DFT-PBE run on NaBH₄ in No. 186 finished: volume = 10.3 Å³ per atom
DFT-PBE run on CuB5S4 in I-4 finished: volume = 11.8 Å³ per atom
HSEsol run on Rb₃PS₄ in No. 62 finished: volume = 29.1 Å³ per atom
r2SCAN+U run on MnSeO₃ in No. 62 finished: volume = 12.4 Å³ per atom [experiment: volume = 12.33 Å³/atom (diffraction)]
r2SCAN+D4 run on Se₂S₁₀ in No. 12 finished: volume = 27.3 Å³ per atom
DFT-r2SCAN run on Sc3HgN in Pm-3m finished: volume = 17.3 Å³ per atom
DFT-PBE run on NiAs-type PtSn in P63/mmc finished: volume = 20.9 Å³ per atom [experiment: volume = 19.81 Å³/atom (diffraction)]
r2SCAN+rVV10 run on SnBr₂ in No. 62 finished: volume = 33.0 Å³ per atom
DFT-r2SCAN run on Al₃NbTi₄ in No. 139, NM calculation finished: volume = 16.4 Å³ per atom
r2SCAN+U run on LiNiSO₅H in No. 2 finished: volume = 9.8 Å³ per atom
HSE06+D3 run on Hg₃AsO₄I in No. 4 finished: volume = 17.3 Å³ per atom
DFT-r2SCAN run on CdLi₂SiO₄ in No. 111 finished: volume = 11.2 Å³ per atom [experiment: CdLi2SiO4 (Pnma): volume = 11.11 Å³/atom (diffraction)]